Computed values

Q: What does DFT (PBEsol) give for GeZrO₄ (#166)?
A: The lowest optical phonon at the zone centre (negative if imaginary) is 117.0 cm⁻¹.

Task: estimate the GW (G0W0 from PBE) result for cubic TiPbO₃ (#221) (relaxed from Pm-3m).
Answer: calculated smallest direct gap 3.062 eV

Q: What does DFT (PBEsol) give for MgGeN2 (P3m1) (at 2 GPa)?
A: The lowest optical phonon at the zone centre (negative if imaginary) is 152.4 cm⁻¹.

Task: estimate the PBE+D3(BJ) result for BiCuSCl₂ (#63).
Answer: formation energy -0.70 eV per atom

Task: estimate the BKS (force field) result for alpha-quartz SiO2 (P3221) (-3% biaxial strain in the (0001) plane, other dimensions held).
Answer: lowest optical phonon at the zone centre (negative if imaginary) 185.4 cm⁻¹

Q: What does DFT (r2SCAN) give for rocksalt PaN?
A: The density of states within about 0.2 eV of the Fermi level is 0.579 states/eV per atom, the shear modulus (Hill average) is 98.67 GPa, the Young's modulus (Hill average) is 259.4 GPa, the elastic constant C11 is 436.7 GPa, the elastic constant C12 is 131.5 GPa and the elastic constant C44 is 73.15 GPa.

Q: What does PBE+D3 give for Zn₂HgS₃ (#186)?
A: The electron effective mass is 0.13 electron masses.

Task: estimate the revPBE result for CsPbCl2Br (P4/mmm) (-2% uniaxial strain along [100]).
Answer: electron effective mass 0.22 electron masses

Task: estimate the DFT (PBEsol) result for HfGe2 (Cmcm) (-0.5% biaxial strain in the (001) plane).
Answer: volume 17.4 Å³ per atom
Experimentally, unstrained HfGe2 (Cmcm) has a volume of 18.03 Å³/atom (diffraction).

Task: estimate the PET-OMAD-S (machine-learned potential) result for a 2D form of MoNbS₄ (+2% in-plane uniaxial strain perpendicular to the shortest lattice vector).
Answer: energy relative to the unstrained cell 3.047 meV/atom and uniaxial stress, positive in tension 1.609 N/m

Task: estimate the PET-OMat-S (machine-learned potential) result for GaAlN2 (P3m1) (P3m1 order with 33% unlike pairs).
Answer: volume 11.2 Å³ per atom

Task: estimate the DFT (PBE) result for Ba3Zr2SnO9 (P-3m1).
Answer: volume 14.9 Å³ per atom

Q: What does DFT (PBE) give for HfMgO₃ (#148)?
A: The calculated smallest direct gap is 5.102 eV.

Q: What does GW (G0W0 from PBE) give for ordered Sn₀.₂₅Si₀.₇₅C (#156) (under biaxial strain of +3% in the (0001) plane)?
A: The calculated smallest direct gap is 3.373 eV.

Q: What does DFT (r2SCAN) give for TaAs (#109) (under biaxial strain of +1.6% in the (001) plane)?
A: The energy relative to the unstrained cell is 9.027 meV/atom and the mean in-plane stress, positive in tension is 5.143 GPa.

Task: estimate the rSCAN result for ordered InP₀.₅Sb₀.₅ (#160).
Answer: density of states within about 0.2 eV of the Fermi level 0.033 states/eV per atom

Task: estimate the DFT (r2SCAN) result for SrCu2O2 (I41/amd) (+1% biaxial strain in the (110) plane).
Answer: energy relative to the unstrained cell 1.220 meV/atom and mean in-plane stress, positive in tension 1.408 GPa

Task: estimate the rigid-ion Morse (force field) result for ordered Sn₀.₅Ge₀.₅O₂ (#65) (uniaxially strained by +2.4% along [010]).
Answer: volume 10.8 Å³ per atom

Q: What does revPBE give for Co₄CaO₈ (#166)?
A: The magnetic moment is 0.15 μB per atom.

Q: What does DFT (PBEsol) give for NiCo₂CrB₄ (#6)?
A: The formation energy is -0.42 eV per atom.

Task: estimate the rSCAN result for Os₂LiRb₂O₆ (#148).
Answer: magnetic moment 0.10 μB per atom

Task: estimate the DFT (PBE) result for AlLiTe₂ (#160).
Answer: lowest optical phonon at the zone centre (negative if imaginary) 40.18 cm⁻¹

Task: estimate the DFT (PBE) result for Hf₂Li₆O₇ (#15) (under biaxial strain of -1.5% in the (001) plane).
Answer: volume 10.2 Å³ per atom

Task: estimate the DFT (PBE) result for RbNbF3 (Pm-3m) (+2.4% uniaxial strain along [110]).
Answer: density 4.733 g/cm³, mean distance to the nearest neighbour 2.344 Å, shortest distance from Rb to its first shell of neighbours 3.007 Å, longest distance from Rb to its first shell of neighbours 3.154 Å and mean transverse strain -1.223 %

Task: estimate the DFT (r2SCAN) result for Zr5Nb3 (Pm) (remark: doubtful: it includes the strain energy of another functional's geometry).
Answer: formation energy 0.21 eV per atom

Q: What does DFT (r2SCAN) give for ordered PbSn₀.₅Ge₀.₅ (#115)?
A: The elastic Debye temperature is 160.1 K.

Task: estimate the PET-OMat-S (machine-learned potential) result for Pt₃Co₃FeMn (#166).
Answer: shear modulus (Hill average) 94.02 GPa, Young's modulus (Hill average) 236.1 GPa, elastic constant C11 324.5 GPa, elastic constant C12 104.8 GPa, elastic constant C13 65.94 GPa and elastic constant C33 326.9 GPa

Task: estimate the PET-OMat-S (machine-learned potential) result for ThRh2 (P63/mmc) (at 1.5 GPa).
Answer: volume 19.1 Å³ per atom
Experimentally, ThRh2 (P63/mmc) at ambient pressure has a volume of 18.09 Å³/atom (diffraction).

Q: What does DFT (PBEsol) give for Ruddlesden–Popper Mn₂Ca₃O₇ (#36) (remark: doubtful)?
A: The hole mass (harmonic mean over directions) is 2.984 m_e.

Task: estimate the LDA+U result for GeCrTe₃ (#148) (under biaxial strain of +2% in the (0001) plane).
Answer: largest spin moment on one atom 3.541 μB
As measured, unstrained GeCrTe3 (layered van der Waals crystal, ferromagnetic, R-3) has an ordered moment of 3 μB (single crystal, for Cr, 10 K, magnetization).

Task: estimate the DFT (PBEsol) result for GaSbN2 (P3m1) (on the lattice of GaAlN2).
Answer: calculated band gap 0.00 eV

Q: What does DFT (PBEsol) give for rutile MgF₂ (under biaxial strain of -1.2% in the (001) plane)?
A: The energy relative to the unstrained cell is 1.853 meV/atom and the mean in-plane stress, positive in tension is -2.261 GPa.